Computed values

Q: What does DFT (PBEsol) give for a neutral Ge-on-C antisite in Ge3C (space group R3m) (28-atom cell)?
A: The density of states within about 0.4 eV of the Fermi level is 0.154 states/eV per atom.

Q: What does DFT-LDA give for the hexagonal zinc selenide (10-10) surface (3.5 Å thick layer)?
A: The theoretical band gap is 2.50 eV.
Experimentally, bulk ZnSe (wurtzite, P63mc) has a band gap of 2.8 eV (0 K, direct).

Q: What does MACE-MPA-0 (machine-learned potential) give for La2 Sc1 Tl9 (space group P-3m1, no. 164)?
A: The volume is 28.2 Å³ per atom.

Task: estimate the PBE+D3(BJ) result for Se1 Te1 Zr1 (space group P3m1, no. 156).
Answer: density of states within about 0.2 eV of the Fermi level 0.255 states/eV per atom and mean Fermi velocity 4.216 10⁵ m/s

Q: What does MACE-MPA-0 (machine-learned potential) give for TlSe-type thallium indium ditelluride?
A: The volume is 35.0 Å³ per atom.
In experiments on TlInTe2 (I4/mcm), the volume is 32.38 Å³/atom (diffraction).

Q: What does PET-MAD-S 1.6 (machine-learned potential) give for ordered GeTe0.25Se0.75 (space group R3m, no. 160)?
A: The shear modulus (Hill average) is 16.74 GPa, the Young's modulus (Hill average) is 41.56 GPa, the elastic constant C11 is 74.76 GPa, the elastic constant C12 is 19.94 GPa, the elastic constant C13 is 24.49 GPa and the elastic constant C33 is 20.32 GPa.

Task: estimate the r2SCAN meta-GGA result for the K1 Na1 Te1 (001) surface (space group Pnma, no. 62) (4.6 Å thick layer).
Answer: electron affinity 0.93 eV

Task: estimate the DFT (PBEsol) result for the Mo1 N2 Zr1 (11-20) surface (space group P-6m2, no. 187) (5.9 Å thick layer).
Answer: surface energy 2.38 J/m²

Task: estimate the HSE06 hybrid DFT result for ordered CaMg0.5Cd0.5F4 (space group Pmm2, no. 25).
Answer: theoretical band gap 6.88 eV

Q: What does HSE06 hybrid DFT give for Al1 Ga1 In1 N3 (space group P3m1, no. 156)?
A: The theoretical widest gap near the Fermi level is 1.988 eV and the theoretical gap between filled and empty levels is 1.988 eV.

Q: What does r2SCAN meta-GGA give for bismuth telluride (space group R-3m, no. 166) (remark: doubtful: it includes the strain energy of another functional's geometry)?
A: The energy of formation is -0.25 eV per atom.
In the lab, Bi2Te3 (R-3m) shows a formation enthalpy of -78.24 kJ/mol (298 K).

Task: estimate the PET-MAD-S 1.6 (machine-learned potential) result for the (100) surface of NaFeAs (space group P4/nmm) (7.7 Å film).
Answer: surface energy 1.16 J/m²